Calculated properties

CaRb₂Cl₄ (I4/mmm); r²SCAN; electron effective mass: 0.46 m₀
PbSn₃CaS₅ (Imm2); vdW-DF3-opt1 (remark: doubtful: it includes the strain energy of another functional's geometry); formation energy: -0.94 eV per atom
AuPd₂V (P4/mmm), +0.75% uniaxial strain along [100]; r²SCAN; DOS near EF (about ±0.2 eV): 0.836 states/eV per atom; ⟨vF⟩: 4.282 10⁵ m/s; total energy per atom referenced to zero strain: 0.625 meV atom⁻¹; uniaxial stress (tension positive): 1.630 GPa
Ba2VSbO6 (Fm-3m); r²SCAN-L; cell volume per atom: 13.3 Å^3/atom
GaIn₂F₅ (I4mm); G0W0+BSE; refractive index n at 589 nm with electron-hole interaction: 1.900
Zn₂Cd₃Te₅ (R3m), +1.5% uniaxial strain along [11-20]; GGA-PBEsol; cell volume per atom: 31.8 Å^3/atom
AuK₅O₂Te (P4/mmm); GGA-PBEsol; cell volume per atom: 29.1 Å^3/atom
LaGdLu2Co4Si4 (Imm2); PBEsol+SOC; total magnetic moment per atom: 0.60 Bohr magnetons per atom
A15 AuZr₃ (Pm3̄n); HSE; DOS near EF (about ±0.2 eV): 0.733 states/eV per atom
Al₈PAs₅Sb₂ (R3m); GGA-PBEsol; incompressibility: 67 GPa
WC-type ZrSe (P-6m2); HISS; calculated band gap: 0.00 eV
TlKCs₂F₄ (Cm); LDA; directionally averaged hole effective mass (harmonic mean): 0.902 m₀; energy relative to the composition-weighted average of Cs₃TlF₄ and K₃TlF₄ in their R3m forms: 34.80 meV atom⁻¹
Al₂Ni₃PdZr₂ (P3m1); HISS; cell volume per atom: 15.0 Å^3/atom
MoHf₂ (I4/mmm), on the lattice of Nb2Mo; OFR2; DOS near EF (about ±0.2 eV): 1.325 states/eV per atom; ⟨vF⟩: 3.595 10⁵ m/s
Ba4SeTe3 (Cmmm); r²SCAN; static k value: 12.2
Al₅N₂P₂As (R3m), -3% uniaxial strain along [1-100]; r²SCAN; unit-cell edge length a: 3.517 Å; cell length c: 44.82 Å; ρ_calc: 3.048 g/cm^3; avg. NN distance rNN: 2.102 Å; minimum first-shell coordination distance d_min of P: 2.260 Å; d_max from P to its first coordination shell: 2.343 Å
PdMn₄ (I4/mmm); GGA-PBEsol (remark: not the ground state); formation energy: 0.06 eV per atom
Sc₂GaInN₄ (R3m), on the lattice of InGaAl2N4; LDA; calculated band gap: 1.84 eV
10H-zinc sulfide (P6₃mc), +0.75% biaxial strain in the (11-20) plane; GGA-PBEsol (remark: without LO-TO splitting); highest Γ-point phonon frequency: 335 cm-1 [measured: unstrained ZnS (F-43m): highest zone-centre phonon 277.5 cm⁻¹ (16 K, Raman scattering)]
Ge13C (I-4m2); optB86b-vdW; calculated band gap: 0.00 eV
Ga2Al3PSb4 (R3m), +4.5% shear strain between [0001] and [11-20]; r²SCAN; lowest zone-centre optic mode frequency (negative when imaginary): 37.72 cm-1
AlIn₃P₃Sb (Pmm2), +3% biaxial strain in the (100) plane, other dimensions held; PET-OMat-S+D3(BJ) (machine-learned potential); lowest zone-centre optic mode frequency (negative when imaginary): 60.36 cm-1
Ga₂Ag₃Sr (P6/mmm); r²SCAN; ρab (phonon-limited, 300 K): 40.52 μΩ cm; phonon resistivity ρph parallel to c at T = 300 K: 22.04 μΩ cm; λ: 0.717; mean free path of electrons at 300 K: 4.735 nm
Sn₄STe₃ (R3̄m); LDA; G_Hill: 33.01 GPa; Young's modulus (Voigt–Reuss–Hill average): 81.89 GPa; elastic tensor component C11: 95.49 GPa; elastic tensor component C12: 25.89 GPa; elastic tensor component C13: 39.10 GPa; elastic tensor component C33: 74.54 GPa